Simulation summary

At the RS-DDH+SOC level, CaBiS₂Br in C2/m, #12 shows a calculated VBM–CBM gap of 2.56 eV. According to revTPSS, NaRhSe₂ in R3m, #160 has a calculated VBM–CBM gap of 0.62 eV. At the RS-DDH+SOC level, orthorhombic LaTaO₄ shows a calculated VBM–CBM gap of 5.36 eV. According to DD-RSH-CAM, CaC₂N₂Se₂ in C2/c, #15 has a calculated VBM–CBM gap of 5.23 eV. According to DFT-PBEsol, ScIn₃ in I4/mmm, #139 (in the unit cell of YIn₃) has a calculated VBM–CBM gap of 0.00 eV. According to DFT-r2SCAN, KYS₂ in P3̄m1, #164 (in the unit cell of KBiS₂) has a calculated VBM–CBM gap of 2.97 eV. In the lab, KYS2 (R-3m) shows a band gap of 4.01 eV (doped, band edge in photoluminescence excitation). According to HISS, Fe₃MnB₂ in Fmm2, #42 has a calculated VBM–CBM gap of 0.00 eV. According to DFT (LDA), CaLaIn₄ in Imm2, #44 has a calculated VBM–CBM gap of 0.00 eV. At the DD-r2SCANH level, In₃Al₄P₄As₃ in R3m, #160 (under an applied pressure of 1 GPa) shows a calculated VBM–CBM gap of 1.75 eV. According to HSE06+D3(BJ), Zr2Sn3S7Se3 in P3m1 has a calculated VBM–CBM gap of 1.11 eV. According to DFT-r2SCAN, Zr₅TiSn₂ in I4/mmm, #139 (strained +3% in shear between [001] and [110]) has a calculated VBM–CBM gap of 0.00 eV. According to DFT-HSE06, NaSbSe₃ in C2/m, #12 (in the unit cell of NaPSe₃) has a calculated VBM–CBM gap of 1.43 eV. According to DFT-HSE06, SrMg₂ZnGa in I4mm, #107 has a calculated VBM–CBM gap of 0.00 eV. According to DD-r2SCANH, zinc-blende LiF in F4̄3m, #216 has a calculated VBM–CBM gap of 14.15 eV. In experiments on LiF (Fm-3m), the band gap is 14.2 eV (single crystal, direct). According to HSEsol, TiNb₂CN₂ in P3̄m1, #164 has a calculated VBM–CBM gap of 0.00 eV. At the DFT-HSE06 level, CsAlSe2 in Ama2 shows a calculated VBM–CBM gap of 3.66 eV. At the r2SCAN+D3(BJ)-ATM level, CaSnO3 in R-3 (-1% biaxial strain in the (0001) plane) shows a calculated VBM–CBM gap of 3.94 eV. In the lab, unstrained CaSnO3 (R-3) shows a band gap of 4.4 eV (powder, optical absorption). According to r2SCAN+D3(BJ), TaBrCl in P3m1 (remark: doubtful: the cells may be in different spin or electronic states, so their differences needn't come from the stated change) has a calculated VBM–CBM gap of 0.00 eV. According to DFT-PBEsol, Sn₄Ge₃PbSi₂ in R3m, #160 has a calculated VBM–CBM gap of 0.00 eV. According to DFT-HSE06, SnGe2C in R3m (at 6 GPa) has a calculated VBM–CBM gap of 0.00 eV. At the r2SCAN+D4 level, CuC₄N₂H₄Cl₂ in C2/m, #12 (under an applied pressure of 1.5 GPa) shows a calculated VBM–CBM gap of 1.04 eV. At the DFT-PBEsol level, HfCoNiSi₃ in R3m, #160 (-1% (0001) biaxial strain) shows a calculated VBM–CBM gap of 0.00 eV. At the DD-r2SCANH level, BaCaS2 in R-3m shows a calculated VBM–CBM gap of 3.79 eV. At the HISS+SOC level, NbAs₂ in C2/m, #12 ((100) in-plane biaxial strain of +3%, no out-of-plane cell relaxation) shows a calculated VBM–CBM gap of 0.00 eV. Experimentally, unstrained NbAs2 (C2/m) has a band gap of 0 eV (a metal, no gap).